Computed values

revPBE predicts that bcc Fe in Im-3m, cubic has a magnetization M of 2.1 μ_B/atom. Experiment gives it a saturation moment per atom of 2.219 μB (bcc, extrapolated to 0 K).
PBEsol+D3 gives a sheet of SnSSe (two layers, turned 180°, Se over Se) (remark: doubtful) a valence band maximum below the vacuum level of 6.3 eV.
r²SCAN predicts that Ta in Im-3m, cubic has a N(E) within ~0.4 eV of EF of 1.239 states/eV per atom, a direction-averaged ωp of 8.815 eV and a directionally averaged resistivity–mean free path product of 4.349 10⁻¹⁶ Ω m². As measured, it has a plasma energy of 7.2 eV (295 K, Drude fit).
PBE+D3(BJ) predicts that a sheet of Bi2SSe2 (two layers, parallel, Se over Bi) has a valence band maximum below the vacuum level of 5.7 eV.
GGA-PBE predicts that a 2D sheet of TaS2 (bilayer, one layer rotated by 180°, S directly above S) has a N(E) within ~0.2 eV of EF of 0.486 states/eV per atom.
GGA-PBEsol predicts that Ru4NbTaTi2 in P4/mmm, tetragonal (superlattice, 1/1 stacking) has an E_f of -0.5 eV/atom.
GGA-PBEsol gives Bi2SnInCu2Pd2 in P3m1, trigonal (superlattice, 2/2 stacking) a N(E) within ~0.4 eV of EF of 0.381 states/eV per atom.
HSE06@PBE gives a 2D sheet of InS (bilayer, one layer rotated by 180°, S directly above In) a valence band maximum below the vacuum level of 6.6 eV.
r2SCAN+D3(BJ) gives GaAlHgS4 in I-4, tetragonal (superlattice, 1/1 stacking) a direction-averaged hole mass mh (harmonic mean) of 0.463 m_e.
HSE gives a sheet of CdCl2 (two layers, turned 180°, Cl over Cl) a valence band maximum below the vacuum level of 8.9 eV.
PET-OMAD-S (machine-learned potential) gives Ba2Sb in I4/mmm, tetragonal a V/N of 41 Å^3/atom.
GGA-PBE gives a 2D sheet of ZrTe2 (parallel-stacked bilayer, Te on top of Te) a N(E) within ~0.2 eV of EF of 0.316 states/eV per atom.
PET-OMat-S (machine-learned potential) predicts that cubic BaTiO3 in Pm-3m has a V/N of 13 Å^3/atom. Measurements on BaTiO3 (Pm-3m) find a volume of 12.86 Å³/atom (diffraction).
rVV10 gives a 2D sheet of WSeTe (remark: doubtful) an EA of 4.0 eV.
PET-MAD-S 1.6+D3(BJ) (machine-learned potential) gives CaSrNCl in R3m, rhombohedral a V/N of 21 Å^3/atom.
GFN1-xTB (tight binding) predicts that Mo2SSe3 in P3m1, trigonal (remark: doubtful: it relaxed to a cell whose proportions differ from the given one's by over 8%) has a conduction-band effective mass of 0.91 m_e.
PET-MAD-S 1.6+D3(BJ) (machine-learned potential) predicts that MoTeSe in R3m, rhombohedral has a V/N of 23 Å^3/atom.
GGA-PBEsol gives Nb2CN in R-3m a N(E) within ~0.4 eV of EF of 0.438 states/eV per atom.
PET-OMat-S (machine-learned potential) gives Pt6SbAs in I4mm, tetragonal (superlattice, 1/1 stacking) a maximum phonon frequency at Γ (simulation cell) of 169.7 cm-1.
PBE+D3(BJ) gives Zn2Hg2TeSSe2 in R3m, rhombohedral (superlattice, 1/1 stacking) a V/N of 26 Å^3/atom.
HSE06@PBE gives 2H-AlP a calculated VBM–CBM gap of 2.7 eV. As measured, AlP (F-43m) has a band gap of 2.45 eV (300 K).
HSE06+D3(BJ) gives a sheet of InGaS2 (two layers, parallel, S over a deeper S) a calculated smallest direct gap of 2.274 eV.
SevenNet-0 (machine-learned potential) predicts that cadmium thiogallate (Ga2CdS4) has a V/N of 24 Å^3/atom. In experiments on it, the volume is 22.37 Å³/atom (diffraction).
PBEsol+D3 gives a 2D sheet of SbGaSe2Te (bilayer, one layer rotated by 180°, Se directly above Se) a calculated VBM–CBM gap of 0.0 eV.
HSE06@PBE gives ZnCdTe2 in I-42d, tetragonal a calculated VBM–CBM gap of 1.8 eV.
RPBE predicts that Al2B2N2AsP in P3m1, trigonal (superlattice, 3/3 stacking) has a direction-averaged hole mass mh (harmonic mean) of 0.329 m_e.
r2SCAN+D3(BJ) gives a 2D sheet of TiSe2 (two monolayers in the same orientation, selenium above titanium) (remark: doubtful) an E_vac − EF of 5.4 eV.
GGA-PBE gives Sn2TeSe in P4/mmm, tetragonal an E_f of -0.3 eV/atom.
r²SCAN predicts that ScBiO3 in R3m, rhombohedral has a conduction-band effective mass of 0.48 m_e.
GGA-PBEsol predicts that Al2YLaO6 in R32, rhombohedral (superlattice, 1/1 stacking) has an E_f of -3.4 eV/atom.
GGA-PBE predicts that Pd in Fm-3m (remark: doubtful) has a N(E) within ~0.4 eV of EF of 1.619 states/eV per atom.
vdW-DF-cx predicts that FeCoPdPtB4 in Pm (1 + 1 superlattice) (remark: doubtful: it includes the strain energy of another functional's geometry) has an E_f of -0.2 eV/atom.